First-principles data

According to DFT-PBEsol, TiNb5 in No. 65 (at 5 GPa) (remark: without LO-TO splitting) has an ω_max(Γ) of 233 cm^-1. At the PET-OMAD-S+D3(BJ) (machine-learned potential) level, Ba2CdH6 in No. 225 (remark: without LO-TO splitting) shows an ω_max(Γ) of 1244 cm^-1. At the DFT-PBEsol level, Cu2MgGeSSe3 in Cm (at 2 GPa) (remark: without LO-TO splitting) shows an ω_max(Γ) of 354 cm^-1. At the SevenNet-0 (machine-learned potential) level, Sr5CaAg4Zn2 in No. 12 (remark: without LO-TO splitting) shows an ω_max(Γ) of 129 cm^-1. At the DFT-HSE06 level, TiGaB in No. 187 (remark: without LO-TO splitting) shows an ω_max(Γ) of 646 cm^-1. According to DFT-r2SCAN, Al3BP3As in Pmm2 (+0.5% biaxial strain in the (001) plane) (remark: without LO-TO splitting) has an ω_max(Γ) of 632 cm^-1. At the MACE-MPA-0 (machine-learned potential) level, Ta2NbAsP2 in No. 38 (-1% uniaxial strain along [001]) (remark: without LO-TO splitting) shows an ω_max(Γ) of 296 cm^-1. According to DFT-r2SCAN, Hg3ZnTe4 in No. 6 (-3.6% uniaxial strain along [100]) (remark: without LO-TO splitting) has an ω_max(Γ) of 177 cm^-1. At the PET-OMAD-S (machine-learned potential) level, Al4N3P in Pm (+3% biaxial strain in the (001) plane) (remark: without LO-TO splitting) shows an ω_max(Γ) of 679 cm^-1. At the PET-OMAD-S (machine-learned potential) level, Pt2SSe in No. 115 (-2% uniaxial strain along [110]) (remark: without LO-TO splitting) shows an ω_max(Γ) of 419 cm^-1. At the DFT-PBEsol level, Lu2Ni2Te in No. 187 (remark: without LO-TO splitting) shows an ω_max(Γ) of 271 cm^-1. At the DFT-r2SCAN level, ZrGeSb in No. 129 (+2% uniaxial strain along [001], other dimensions held) (remark: without LO-TO splitting) shows an ω_max(Γ) of 203 cm^-1. According to DFT-r2SCAN, Ca2InSbO6 in No. 12 (-0.8% biaxial strain in the (100) plane) (remark: without LO-TO splitting) has an ω_max(Γ) of 762 cm^-1. At the DFT-PBEsol level, Ca2Ta2O7 (calcium pyrotantalate) in No. 227 (-3% uniaxial strain along [111]) (remark: without LO-TO splitting) shows an ω_max(Γ) of 941 cm^-1. At the DFT (LDA) level, HfAuZn2 in No. 216 (remark: without LO-TO splitting) shows an ω_max(Γ) of 166 cm^-1. According to DFT (LDA), L10 VPt (remark: without LO-TO splitting) has an ω_max(Γ) of 234 cm^-1. According to DFT-r2SCAN, Sr2Bi2O7 in No. 74 (remark: without LO-TO splitting) has an ω_max(Γ) of 681 cm^-1. According to DFT-PBEsol, Ga3AlP3As in No. 160 (remark: without LO-TO splitting) has an ω_max(Γ) of 439 cm^-1. According to PET-OMat-S (machine-learned potential), In3AlAs2Sb2 in No. 156 (remark: without LO-TO splitting) has an ω_max(Γ) of 321 cm^-1. According to DFT-HSE06, Ba2ZnO3 in Pnma (remark: without LO-TO splitting) has an ω_max(Γ) of 500 cm^-1. At the DFT-PBEsol level, MgZn2O3 in No. 119 (at 6 GPa) (remark: without LO-TO splitting) shows an ω_max(Γ) of 606 cm^-1. At the DFT-HSE06 level, ZrScAg8 in P4/m (remark: without LO-TO splitting) shows an ω_max(Γ) of 208 cm^-1. At the DFT-r2SCAN level, α-ZnP2 in P43212 (-0.75% uniaxial strain along [001]) (remark: without LO-TO splitting) shows an ω_max(Γ) of 483 cm^-1. According to DFT-PBEsol, CaYAsS in No. 160 (remark: without LO-TO splitting) has an ω_max(Γ) of 237 cm^-1. Experimentally, Sn (diamond cubic (alpha-Sn), Fd-3m) has a highest zone-centre phonon of 198 cm⁻¹ (film, 300 K, Raman spectroscopy). At the DFT-HSE06 level, α-tin (+0.5% biaxial strain in the (110) plane) (remark: without LO-TO splitting) shows an ω_max(Γ) of 194 cm^-1. At the DFT-PBEsol level, SrLa2PbO6 in No. 148 (on the lattice of SrLa2SnO6) (remark: without LO-TO splitting) shows an ω_max(Γ) of 594 cm^-1. At the HSEsol level, Ti3Pt2Al in P4/mmm (remark: without LO-TO splitting) shows an ω_max(Γ) of 333 cm^-1. At the MACE-MPA-0 (machine-learned potential) level, Ti4RhAu in No. 123 (remark: without LO-TO splitting) shows an ω_max(Γ) of 315 cm^-1. According to MACE-MPA-0 (machine-learned potential), PbHgSn2Se4 in No. 47 (remark: without LO-TO splitting) has an ω_max(Γ) of 132 cm^-1. At the DFT-PBEsol level, Sr2HfS4 in I4/mmm (remark: without LO-TO splitting) shows an ω_max(Γ) of 402 cm^-1. According to PET-MAD-S 1.6 (machine-learned potential), Tl3BiTe4 in No. 139 (remark: without LO-TO splitting) has an ω_max(Γ) of 104 cm^-1. At the DFT-PBEsol level, In2GaAl2Sb5 in Imm2 (remark: without LO-TO splitting) shows an ω_max(Γ) of 317 cm^-1.